Formula	Symmetry	Case	Theory	Remark	Result	observed
Ni₂FeSbO₆	R3	-	r2SCAN+U	-	net spin moment 0.00 μ_B/atom	-
Nb3Se5Br7	P21/m	-	r2SCAN+rVV10	-	formation enthalpy -0.92 eV/atom	-
rock-salt CaO	Fm-3m	temperature: 300	Boltzmann equation in r2SCAN	-	BTE-calculated mean phonon thermal conductivity κph at 300 K using the r²SCAN functional 28.29 W/m-K; r2SCAN BTE phonon thermal conductivity κph in the direction of poorest heat conduction at 300 K 28.29 W/m-K; lattice thermal conductivity anisotropy ratio κ_max/κ_min at 300 K (BTE, r2SCAN) 1.00; mean ratio of phonon line width to phonon frequency at 300 K (DFT-BTE, r2SCAN) 1.50 %; r2SCAN BTE coherent share of κ_lat at 300 K 0.53 %	thermal conductivity = 27 W/(m K) (300 K)
Hf₂IrGe	P2₁/m	-	DFT-r2SCAN	-	formation enthalpy -0.88 eV/atom	-
MnNi₅	Cmmm	(131) surface	DFT-r2SCAN	-	surface energy σ 2.15 J/m²	-
PrCuZn	Pnma	-	DFT-r2SCAN	-	average volume per atom 20.2 A^3/atom	-
LiAsF₆·H₂O	Imma	-	r2SCAN+rVV10	-	formation enthalpy -2.21 eV/atom	-
Ag2CdSiTe4	I-42m	temperature: 300	Boltzmann equation in r2SCAN	-	BTE-calculated mean phonon thermal conductivity κph at 300 K using the r²SCAN functional 0.96 W/m-K; r2SCAN BTE phonon thermal conductivity κph in the direction of poorest heat conduction at 300 K 0.87 W/m-K; lattice thermal conductivity anisotropy ratio κ_max/κ_min at 300 K (BTE, r2SCAN) 1.15; mean ratio of phonon line width to phonon frequency at 300 K (DFT-BTE, r2SCAN) 5.00 %; r2SCAN BTE coherent share of κ_lat at 300 K 9.83 %	-
layered hexagonal MgMoN₂	-	-	rev-vdW-DF2	-	net spin moment 0.00 μ_B/atom	-
Cu₂MgGeTe₄	I4̄	(101) surface	DFT-r2SCAN	-	surface energy σ 0.39 J/m²	-
Mg₂CdS₃	Cc	-	r2SCAN+rVV10	-	shear modulus μ 19 GPa; tensile modulus 52 GPa	-
In₂AlAs₃	I4̄m2	-	DFT-HSE06	-	phonon thermal conductivity along a at 300 K from the BTE with HSE06 force constants 22.62 W/m-K; phononic thermal conductivity κph parallel to the crystallographic b axis at 300 K from the BTE at the HSE06 level 22.62 W/m-K; c-axis κl at T = 300 K obtained by solving the BTE at the HSE06 level 14.67 W/m-K; MFP below which phonons contribute 50% of κ_lat at 300 K (HSE06, BTE) 348.2 nm; κL,avg (300 K, isotopically pure, BTE, HSE06) 20.00 W/m-K; 4-phonon scattering normalised by total scattering for heat-transporting modes at 300 K (phonon Boltzmann equation, HSE06 hybrid DFT) 12.5 %	-
aluminium oxyfluoride (AlOF)	Pnma	-	BSE on r2SCAN	-	O K-edge linear dichroism 1.04 Mb; Bethe-Salpeter exciton binding energy Eb of the first O 1s absorption peak 0.0 eV	-
La₄N₃F	Pm3̄m	-	DFT-PBEsol	-	square-wire resistivity ρ (w = 8 nm, T = 300 K) 53.0 μΩ-cm	-
CdAlSbSe	R3m	-	DD-RSH-CAM with spin-orbit coupling	-	theoretical lowest direct band-to-band transition energy minus band gap in DD-RSH-CAM 0.00 eV	-
Mg₄TeS₃	R3m	-	Boltzmann equation in r2SCAN+rVV10	-	r2SCAN BTE coherent share of κ_lat at 300 K 1.45 %; lattice thermal conductivity anisotropy ratio κ_max/κ_min at 300 K (BTE, r2SCAN) 2.86; lowest directional κL at 300 K (r2SCAN+vdW) 5.23 W/m-K; mean ratio of phonon line width to phonon frequency at 300 K (DFT-BTE, r2SCAN) 0.78 %; BTE-calculated mean phonon thermal conductivity κph at 300 K using the r²SCAN functional 11.72 W/m-K	-
Sr₂AuGe₃	Fmmm	-	DFT-r2SCAN	-	compression modulus 59 GPa	-
BaFe(PO₄)F₂	P2₁/c	-	r2SCAN+U	-	maximum magnetic moment on an individual atom 4.05 μ_B; magnetisation μ0M 0.00 T; magnetic energy difference ΔE = E_other − EFM (lowest-energy other order) -31 meV per magnetic atom	-
MgHg4Te5	I-4m2	-	Boltzmann equation in r2SCAN+rVV10	-	mean ratio of phonon line width to phonon frequency at 300 K (DFT-BTE, r2SCAN) 9.86 %	-
TaO(AsO4)	Pnma	-	DFT-HSE06	-	theoretical VBM–CBM gap 4.78 eV	-
SrTa2Ir2	I4/mmm	-	the Boltzmann equation for a metal (on r2SCAN's electron-phonon coupling, with PBEsol's spin-orbit correction)	-	electron mean free path λ at 300 K (r2SCAN, with any SOC correction) 8.7 nm; r2SCAN electron-phonon resistivity at 300 K, SOC-corrected where applicable 22.17 μΩ-cm; 300 K resistivity of 8-nm-wide square nanowires from r2SCAN, corrected for spin-orbit interaction where applicable 35.1 μΩ-cm; Drude relaxation time at 300 K 15.43 fs; r2SCAN electrical resistivity anisotropy ratio (max/min, including any SOC correction) 2.10; electrical resistivity due to phonon scattering at 300 K in the direction of highest conductivity (r²SCAN plus any spin-orbit coupling correction) 18.30 μΩ-cm	-
MgTi4N2	Cmcm	(130) surface	DFT-r2SCAN	-	surface energy σ 1.67 J/m²	-
PdSiS₃	C2/m	(001) surface	DFT-r2SCAN	-	surface energy σ 0.03 J/m²	-
Mn₃Al₅	I4/mmm	-	Meep, on r2SCAN	-	wire-grid PER at 193 nm 16.5 dB; wire-grid polarizer transmittance at 193 nm 33 %	-
HgSiN₂	Pna2₁	-	DFT-r2SCAN	-	compression modulus 187 GPa	-
RuSbO₄	I4₁md	-	Meep, on r2SCAN with the gap of HSE06	-	photomask dense-line image contrast 99.8 %; reticle-induced offset in best focus between two pitches 15.8 nm	-
In₃VO₆	R3̄	temperature: 300	Boltzmann equation in PET-OMat, on a structure that the potential relaxed and DFT didn't	without scattering by spins	b-axis lattice thermal conductivity at 300 K (machine-learned interatomic potential, phonon BTE) 7.98 W/m-K; phonon thermal conductivity along the c axis at 300 K from the BTE with an ML potential 6.32 W/m-K	-
Zr₃Al₃C₅	P6₃/mmc	wavelength: 555, thickness: 200	PBEsol, from the optical spectrum	-	Drude plasma frequency 3.40 eV	-
BaGeTeO₆	P6̄c2	(101̄2) surface	r2SCAN+rVV10	may be polar	surface energy σ 1.05 J/m²	-
Mg₄TeSe₃	Pmn2₁	temperature: 900, bands: hse06, carriers: electrons, doping: 19	r2SCAN's bands fitted to HSE06's (with spin-orbit coupling)	-	electronic band gap used (HSE06 hybrid functional, spin-orbit effects included) 3.31 eV	-
Bi3Se4Br	C2/m	-	AMSET without the carriers' screening of phonons (r2SCAN's bands fitted to HSE06's, with spin-orbit coupling)	-	fraction of hole scattering due to polar phonons in the pure crystal at 600 K 95 %; p-type power factor anisotropy at 600 K (AMSET, best-axis peak over worst-axis value at the same doping) 8.9; p-type PF_max (AMSET, best axis, 600 K) 7.3 μW/(cm K²); electrical conductivity σ computed with AMSET for 10¹⁹ cm⁻³ hole doping at 600 K 6 S/cm; AMSET-calculated mobility at 600 K for a hole concentration of 10¹⁹ cm⁻³ 4 cm²/Vs	-
Sc4GeTe3	Cmmm	-	DFT-r2SCAN	-	average volume per atom 24.5 A^3/atom	-